Calculations on RbPb2PBr2 (P-6m2, #187) (+1% biaxial strain in the (0001) plane) with PBEsol yield an atomic volume of 32 Å³/atom.
With PBEsol, we obtain for KNa2Cl3 (Immm, #71) (+3% uniaxial strain along [100]) an atomic volume of 25 Å³/atom.
With PBE+U, we obtain for Sr4VFe8O17 (C2, #5) a lattice parameter a of 10.76 Å, a lattice parameter b of 6.190 Å, a c of 11.89 Å and a β angle of the conventional unit cell of 98.70 deg.
With PBEsol, we obtain for Bi2FeAlO6 (R-3, #148) (-2% biaxial strain in the (0001) plane) a maximum site-projected spin moment of 3.942 μ_B.
With GLLB-SC, we obtain for BaSrTi2O6 (Fm-3m) a conduction-band effective mass of 0.76 m_e.
Calculations on Mg2GeSiN4 (Pc, #7) with SevenNet-0 (machine-learned potential) yield a bulk elastic modulus of 159 GPa.
Calculations on W2CoNi (Pmmm, #47) with revTPSS (remark: doubtful: it includes the strain energy of another functional's geometry) yield a heat of formation of 0.1 eV per atom.
Experiment gives TiN (Fm-3m) a volume of 9.49 Å³/atom (diffraction). With PBEsol, we obtain for zinc-blende TiN an atomic volume of 12 Å³/atom.
With SevenNet-l3i5 (machine-learned potential), we obtain for InGa2Al3Sb6 (Cm, #8) a heat of formation of -0.1 eV per atom.
With HSE06@PBE, we obtain for AlCl3 (C2/m, #12) (at 4 GPa) a theoretical minimum direct band gap of 6.391 eV.
Calculations on NaNdZr2O6 (Fm-3m, #225) (at 20 GPa) with WC yield a net spin moment of 0.3 Bohr magnetons per atom.
In experiments on CdS (F-43m), the density is 4.82 g/cm³ (cubic) and a = 5.82 Å (zincblende, synthetic). With r²SCAN, we obtain for zinc-blende CdS (F-43m, #216) a theoretical density of 4.740 g/cm3, an average distance from each atom to its closest neighbor of 2.543 Å, a lattice parameter a of 5.872 Å and an avg. NN distance at the Cd site (4 neighbors) of 2.543 Å.